DFT results

HSE06 predicts that Cs<sub>2</sub>AgSb (Cmcm) has a volume of 43.2 Å³/atom.
r²SCAN predicts that LiSrH3 (P63/mmc) has a volume of 11.0 Å³/atom.
r2SCAN+rVV10 gives Sr<sub>2</sub>Cu<sub>3</sub>O<sub>5</sub> (Cmmm) a volume of 13.6 Å³/atom.
r²SCAN predicts that CaHg<sub>2</sub>Al<sub>2</sub> (I4/mmm) (non-spin-polarized) has a volume of 22.1 Å³/atom.
r²SCAN gives LaPd<sub>4</sub>Sb<sub>12</sub> (Im-3) a volume of 25.8 Å³/atom.
PBE predicts that V<sub>3</sub>Cr<sub>2</sub>C<sub>2</sub>H<sub>4</sub> (I4/mmm) (non-spin-polarized) has a volume of 7.7 Å³/atom.
r²SCAN gives tetragonal CePd2Sn2 (P4/nmm) a volume of 22.5 Å³/atom.
r2SCAN+D4 gives Y<sub>2</sub>AlO<sub>3</sub>Cl<sub>3</sub> (C2/m) a volume of 17.9 Å³/atom.
r2SCAN+rVV10 predicts that Y<sub>3</sub>SiTe<sub>6</sub> (P2/m) has a volume of 33.9 Å³/atom.
r²SCAN predicts that TaRe<sub>2</sub> (P6<sub>3</sub>/mmc) has a volume of 16.2 Å³/atom.
r²SCAN predicts that quadruple perovskite CaPd<sub>3</sub>V<sub>4</sub>O<sub>12</sub> has a volume of 10.1 Å³/atom. Experiment gives it a volume of 10.14 Å³/atom (300 K, diffraction).
r²SCAN gives YMnAsO (P4/nmm) a volume of 17.2 Å³/atom.